Simulation summary

rock-salt InAs (space group Fm-3m)
functional: HISS
mean atomic volume: 22.5 Å3/atom
experimental value: InAs (F-43m): volume = 27.79 Å³/atom (diffraction)

Mo₂MgS₄ (space group Fd3̄m)
functional: DFT-PBEsol
mean atomic volume: 18.5 Å3/atom